DFT results

- ordered BeHg0.5Zn1.5O3 [#156]: HSE06 electron effective mass m* 0.41 m₀
- ordered ReS1.5Te0.5 [#6]: optB88-vdW electronic density of states near the Fermi level (within about 0.2 eV) 0.316 states/eV per atom
- Zn2SiO4-II: HSE06 calculated E_g (direct) 4.808 eV [measured: Zn2SiO4 (willemite, R-3): band gap = 5.4 eV]
- GaAl5Sb6 [#21]: PBEsol (remark: without LO-TO splitting) highest phonon wavenumber at q = 0 (without LO–TO splitting) 334 cm-1
- Zr2CSb [R-3m]: PBEsol lowest optical-branch frequency at the BZ center (negative for an imaginary mode) 96.27 cm-1, basal-plane resistivity due to electron-phonon scattering at 300 K 24.33 uOhm cm, ρ_ph(300 K) along c 69.12 uOhm cm, electron-phonon mass enhancement parameter λ 0.710, mean free path of electrons at 300 K 3.770 nm
- CuAl7 [#12]: PBEsol electron-phonon mass enhancement parameter λ 0.452, mean free path of electrons at 300 K 13.18 nm
- Ta4N3 [#139], +2.4% [001] uniaxial strain, lateral dimensions fixed: PET-OMat-S (machine-learned potential) (remark: without LO-TO splitting) highest phonon wavenumber at q = 0 (without LO–TO splitting) 560 cm-1
- FeRh2In [#123]: HSE06 lowest optical-branch frequency at the BZ center (negative for an imaginary mode) 132.2 cm-1
- BaNaMg2In2 [#164], same cell size and shape as BaCaMg2In2: r²SCAN basal-plane resistivity due to electron-phonon scattering at 300 K 35.56 uOhm cm, ρ_ph(300 K) along c 114.8 uOhm cm, electron-phonon mass enhancement parameter λ 0.560, mean free path of electrons at 300 K 4.686 nm
- Mo3S5Te [#8]: revTPSS calculated VBM–CBM gap 0.8 eV
- Sr2Pt2In [#71]: PBEsol electronic density of states near the Fermi level (within about 0.2 eV) 0.550 states/eV per atom, direction-averaged Drude plasma frequency 4.078 eV, orientationally averaged ρλ figure of merit 17.72 10⁻¹⁶ Ω m²
- In2AlP3 [#8]: HSE06 calculated VBM–CBM gap 0.0 eV
- In3P2As [#119]: GFN1-xTB (tight binding) arithmetic mean of the Voigt and Reuss shear moduli 20.86 GPa, isotropic Young's modulus in the Voigt–Reuss–Hill (VRH) scheme 56.30 GPa, elastic stiffness constant C11 95.57 GPa, elastic stiffness constant C12 38.86 GPa, elastic stiffness constant C13 52.55 GPa, elastic stiffness constant C33 81.50 GPa
- ordered Zr0.5Ti0.5S3 [#6], under +5.4% shear between [010] and [001]: optB86b-vdW calculated E_g (direct) 0.619 eV
- PdAlTe4 [#12], (001) plane strained biaxially by -2.4%: r²SCAN lowest optical-branch frequency at the BZ center (negative for an imaginary mode) 64.59 cm-1
- WB2 [R-3m]: MACE-MPA-0 (machine-learned potential) lowest optical-branch frequency at the BZ center (negative for an imaginary mode) 110.9 cm-1
- ordered AgGaS1.5Se0.5 [#160]: BEEF-vdW electronic density of states near the Fermi level (within about 0.2 eV) 0.458 states/eV per atom
- LuCoC2 [#38], under +0.75% shear between [001] and [010]: PBEsol calculated VBM–CBM gap 0.0 eV [measured: unstrained LuCoC2 (Amm2): band gap = 0 eV (a metal, no gap)]
- GaBrI2 [#12], under 4.5 GPa pressure: PET-OMAD-S+D3(BJ) (machine-learned potential) volume per atom 29 A^3/atom
- Ta3Mo2 [#166]: EAM (force field) lowest optical-branch frequency at the BZ center (negative for an imaginary mode) 117.5 cm-1
- MnNb2O6 [#12]: PBEsol+U net magnetic moment μ 0.6 Bohr magnetons per atom
- CaLaNiCu [Amm2]: r2SCAN+rVV10 formation energy -0.1 eV per atom
- Hf2NbPt [#225]: PBEsol (remark: without LO-TO splitting) highest phonon wavenumber at q = 0 (without LO–TO splitting) 185 cm-1
- Sr3OS2 [#164]: WC hole effective mass m_h* harmonically averaged over directions 0.552 m₀